Computed values

orthorhombic NiGe (Pnma)
functional: PBE
lattice constant a: 5.400 Å
lattice constant b: 3.479 Å
lattice constant c: 5.849 Å
density: 7.938 g/cm³
mean distance to the nearest neighbour: 2.355 Å
mean distance from Ge to its 6 nearest neighbours: 2.441 Å
experimental value: a = 5.4, b = 3.45, c = 5.85 Å (powder, X-ray diffraction, on the paper's own axes)

CuCrAsBr (R3m)
functional: PBE
largest spin moment on one atom: 2.872 μB

2H β-gallium selenide, two-dimensional (2D) nanosheet, 1 monolayer
functional: PBE+D3(BJ)
mean distance to the nearest neighbour: 2.469 Å
height between the outermost atoms: 4.835 Å
lattice constant a: 3.776 Å

Ir2Ni, (0001) slab, slab thickness ca. 13 Å, Miller indices {111} in the underlying cubic lattice, Rh substitution at the outermost Ir positions
functional: RPBE
density of states within about 0.2 eV of the Fermi level: 1.470 states/eV per atom
spin polarisation near the Fermi level: -21.92 %
largest spin moment on one atom: 0.656 μB

rhombohedral Al4GaN5 (R3m, #160), neutral gallium vacancy (V_Ga), simulation box of 40 atoms
functional: PBEsol
mean outward shift of the defect site's first shell of neighbours: 0.165 Å
largest shift of a host atom: 0.208 Å

tetragonal RuPt4 (I4/mmm, #139), neutral platinum vacancy (V_Pt) (next to 8 Pt and 4 Ru), simulation box of 25 atoms
functional: PBE
mean outward shift of the defect site's first shell of neighbours: -0.044 Å
largest shift of a host atom: 0.056 Å

trigonal WMo3S6Se2 (P3m1, #156), neutral sulfur vacancy (V_S) (site 5 of 6), simulation box of 36 atoms
functional: PBE+D3(BJ)
mean outward shift of the defect site's first shell of neighbours: 0.002 Å
largest shift of a host atom: 0.074 Å

CsNaF2 (R-3m), (11-20) surface, 9.5 Å film
functional: HSEsol
electron affinity: 0.91 eV